First-principles data

We ran DFT-PBEsol on monoclinic Be1 Cu1 In1 Se3 (space group Cm, no. 8) and found that its GH is 29.07 GPa, its E_VRH is 76.17 GPa, its νH is 0.310, its polycrystalline longitudinal sound velocity is 4.393 km s⁻¹ and its vt (polycrystal) is 2.305 km s⁻¹.

When rhombohedral Al2 B3 N5 (space group R3m, no. 160) (ε_biax = -0.75% in the (0001) plane) is calculated with DFT (r2SCAN), the mean atomic volume is 8 Å³/atom.

We ran hybrid DFT (HSE06) on trigonal As2 Cr1 Hf1 (space group P-3m1, no. 164) ((0001) in-plane biaxial strain of +2%, no out-of-plane cell relaxation) and found that its magnetization M is 0.0 Bohr magnetons per atom.

When trigonal Cl2 O1 Zn2 (space group P-3m1, no. 164) is calculated with rVV10, the mean atomic volume is 16 Å³/atom.

When α-Ti (space group P63/mmc) (+1% biaxial strain in the (10-10) plane) is calculated with DFT-PBEsol, the calculated electronic band gap is 0.0 eV. In experiments on unstrained Ti (P63/mmc), the band gap is 0 eV (a metal, no gap).

When tetragonal Al2 Hf1 Mn3 (space group P4/mmm, no. 123) is calculated with r2SCAN+rVV10, the ΔHf is -0.2 eV/atom.

We ran hybrid DFT (HSE06) on orthorhombic Pd4 Si3 Sn1 Y2 (space group Amm2, no. 38) (using the Y2Mn4SnSi3 cell parameters) and found that its calculated electronic band gap is 0.0 eV.

When tetragonal Al1 As1 Ga2 P2 (space group I-4m2, no. 119) is calculated with B3PW91, the calculated electronic band gap is 2.6 eV.

We ran DFT-PBEsol on tetragonal Mg1 N4 Sn1 Y2 (space group I-42m, no. 121) and found that its static dielectric constant is 11.

When orthorhombic Ga1 In1 S3 (space group Cmc21, no. 36) (uniaxial [100] strain of -1%) is calculated with rVV10 (remark: without LO-TO splitting), the highest optical phonon frequency at Γ is 360 cm^-1.

We ran DFT (r2SCAN) on β-Y2Si2O7 (remark: without LO-TO splitting) and found that its highest optical phonon frequency at Γ is 1082 cm^-1.

When Ag4CdN2 (space group R-3m) is calculated with r2SCAN+D4, the density of states within about 0.2 eV of the Fermi energy is 0.252 states/eV per atom.

We ran DFT (LDA) on trigonal S1 Se3 Sn1 Ta1 (space group P3m1, no. 156) (remark: doubtful: it includes the strain energy of another functional's geometry) and found that its ΔHf is -0.5 eV/atom.

When tetragonal Fe2 In3 Ru1 (space group P4/mmm, no. 123) is calculated with MGGAC, the magnetization M is 0.8 Bohr magnetons per atom.

We ran EAM (force field) on γ′-Ni3Al (ε_biax = -0.8% in the (001) plane) and found that its lowest ω_opt(Γ) (< 0 if imaginary) is 214.9 cm^-1.

We ran hybrid DFT (HSE06) on tetragonal Ag2 Au1 (space group I4/mmm, no. 139) and found that its lowest ω_opt(Γ) (< 0 if imaginary) is 75.14 cm^-1.

When rhombohedral H6 Pd1 Pt1 (space group R-3, no. 148) (ε_biax = -1.6% in the (10-10) plane) is calculated with DFT (LDA), the mean atomic volume is 8 Å³/atom.

When rhombohedral Bi1 Cs1 Se1 Te1 (space group R3m, no. 160) is calculated with DFT-PBEsol, the bulk elastic modulus is 30 GPa.

We ran optB88-vdW on ScRhS (space group F-43m) and found that its lowest ω_opt(Γ) (< 0 if imaginary) is 183.3 cm^-1.

We ran DD-RSH-CAM on tetragonal O4 Sn1 Zr1 (space group I-4m2, no. 119) and found that its calculated direct band gap is 6.763 eV.

When Cu3SbS4 (space group P-43m) (+2.4% uniaxial strain along [111], other dimensions held) is calculated with DFT (r2SCAN) (remark: without LO-TO splitting), the highest optical phonon frequency at Γ is 293 cm^-1. In experiments on Cu3SbS4 (I-42m), the highest zone-centre phonon is 344 cm⁻¹ (film, Raman).

We ran BLYP on trigonal Ge7 Si1 Sn4 (space group P3m1, no. 156) (ε_biax = -1% in the (0001) plane) and found that its density of states within about 0.4 eV of the Fermi energy is 0.193 states/eV per atom, its E(ε) − E(0) is 1.561 meV atom⁻¹ and its mean biaxial stress (tension positive) is -0.917 GPa.

We ran HISS on tetragonal Be1 Se1 (space group P4/nmm, no. 129) (ε = +1% along [100], all other strain components zero) and found that its calculated direct band gap is 3.908 eV. Measurements on unstrained Be1 Se1 (zincblende, F-43m) find a smallest direct gap of 5.5 eV (direct gap at zone centre).

We ran DFT (LDA) on tetragonal Au1 V1 (space group P4/nmm, no. 129) (16 GPa) (remark: doubtful) and found that its mean atomic volume is 14 Å³/atom.

We ran rVV10 on trigonal Ga6 In2 S1 Se7 (space group P3m1, no. 156) (ε_biax = -0.5% in the (0001) plane) and found that its E(ε) − E(0) is 0.388 meV atom⁻¹ and its mean biaxial stress (tension positive) is -0.473 GPa.

We ran MACE-MPA-0 (machine-learned potential) on MgRuO4 (space group P2/c) and found that its GH is 48.70 GPa, its E_VRH is 127.9 GPa, its νH is 0.313, its polycrystalline longitudinal sound velocity is 6.173 km s⁻¹, its vt (polycrystal) is 3.221 km s⁻¹ and its elastic Debye temperature θD is 480.0 K.

We ran hybrid DFT (HSE06) on Sr5MgO6 (space group C2/m) (+3% biaxial strain in the (100) plane, other dimensions held) and found that its calculated electronic band gap is 4.6 eV.

We ran r2SCAN+D3(BJ)-ATM+SOC on hexagonal Al1 C2 Ga1 Ta4 (space group P-6m2, no. 187) and found that its density of states within about 0.2 eV of the Fermi energy is 0.349 states/eV per atom.

We ran DFT-PBEsol on YPt (space group Pm-3m) and found that its mean atomic volume is 21 Å³/atom.

We ran HSEsol on MgZnGa (space group I4mm) (remark: doubtful: the k-mesh, or the interpolation on it, may be too coarse) and found that its density of states within about 0.2 eV of the Fermi energy is 0.320 states/eV per atom and its mean carrier speed at the Fermi energy is 12.95 10⁵ m/s.

When orthorhombic Al2 B2 In1 N5 (space group Imm2, no. 44) (ε = +3% along [001], all other strain components zero) is calculated with DFT (r2SCAN), the E(ε) − E(0) is 11.53 meV atom⁻¹ and the uniaxial stress σ (positive in tension) is 13.22 GPa.

We ran hybrid DFT (HSE06) on MoRhCu (space group Imm2) and found that its vt (polycrystal) is 3.159 km s⁻¹ and its elastic Debye temperature θD is 442.3 K.